DFT results

Within rVV10, Ga2Sb4N3P3 (P3m1) is found to have a volume of 21.2 Å³/atom.
tetragonal CHN (I4mm) (at 1 GPa) was studied in r2SCAN+D3(BJ), where its volume equals 11.6 Å³/atom.
Within PET-MAD-S 1.6 (machine-learned potential), TiGe3 (Cmcm) is found to have a volume of 16.7 Å³/atom.
Cs3RhF6 (Fm-3m) was studied in PET-MAD-S 1.6 (machine-learned potential), where its volume equals 21.4 Å³/atom.
InAl2P3 (C2/m) (at 0.5 GPa) was studied in GFN1-xTB (tight binding), where its volume equals 23.6 Å³/atom.
Fe5Ga2Ge (I4/mmm) was studied in PBEsol, where its volume equals 11.2 Å³/atom.
Within PET-OMat-S (machine-learned potential), CsWSO6 (P312) is found to have a volume of 16.4 Å³/atom.
Mg3Zn4STe6 (R3m) was studied in PBEsol, where its volume equals 28.7 Å³/atom.
As measured, C18H16O4S2 (P21/c) at ambient pressure has a volume of 10.39 Å³/atom (293 K, diffraction). Within r2SCAN+D3(BJ), C18H16O4S2 (P21/c) (at 4 GPa) is found to have a volume of 8.3 Å³/atom.
Within PET-OMAD-S (machine-learned potential), ordered Ta0.5Nb0.5Rh3 (P4/mmm) (-3% biaxial strain in the (001) plane) is found to have a volume of 13.7 Å³/atom.
CrNi6Sn (P4/mmm) was studied in r2SCAN, where its volume equals 11.8 Å³/atom.
Within SCAN, Rb2InAsBr6 (R-3) is found to have a volume of 35.2 Å³/atom.
Measurements on Ba2Ti13O22 (Cmce) find a volume of 11.20 Å³/atom (diffraction). Ba2Ti13O22 (Cmce) was studied in PBEsol, where its volume equals 10.8 Å³/atom.
Within r2SCAN, WIr2 (C2/m) is found to have a volume of 14.7 Å³/atom.
Au7Ge (Fm-3m) was studied in r2SCAN, where its volume equals 17.7 Å³/atom.
Within PET-OMAD-S (machine-learned potential), La3LuBiSb3 (Amm2) (+0.75% biaxial strain in the (001) plane) (remark: doubtful: it relaxed to a cell whose proportions differ from the given one's by over 8%) is found to have a volume of 33.1 Å³/atom.
Within PBEsol, Ca4Ag3Ge (R-3m) (+0.8% uniaxial strain along [11-20]) is found to have a volume of 23.8 Å³/atom.
ordered KGaI0.5Br2.5 (P1) was studied in LDA, where its volume equals 30.3 Å³/atom.
La3Au2Sn4 (C2/m) was studied in HSEsol+SOC, where its volume equals 27.0 Å³/atom.
Within PET-MAD-S 1.6 (machine-learned potential), ordered SnS0.25Se0.25Te0.5 (Cmmm) (at 4 GPa) is found to have a volume of 27.3 Å³/atom.
Within HSE06, BaFePdP2 (F222) is found to have a volume of 20.4 Å³/atom.
In experiments on Au (Fm-3m), the volume is 16.96 Å³/atom (diffraction). gold (Au) (I4/mmm) was studied in EAM (force field), where its volume equals 17.2 Å³/atom.
In experiments on Zr (Im-3m), the volume is 23.72 Å³/atom (diffraction). Within PBEsol, zirconium (Zr) (Fm-3m) (remark: doubtful) is found to have a volume of 22.3 Å³/atom.
Y4N2STe2 (C2/m) (+0.8% uniaxial strain along [001]) was studied in PBEsol, where its volume equals 23.4 Å³/atom.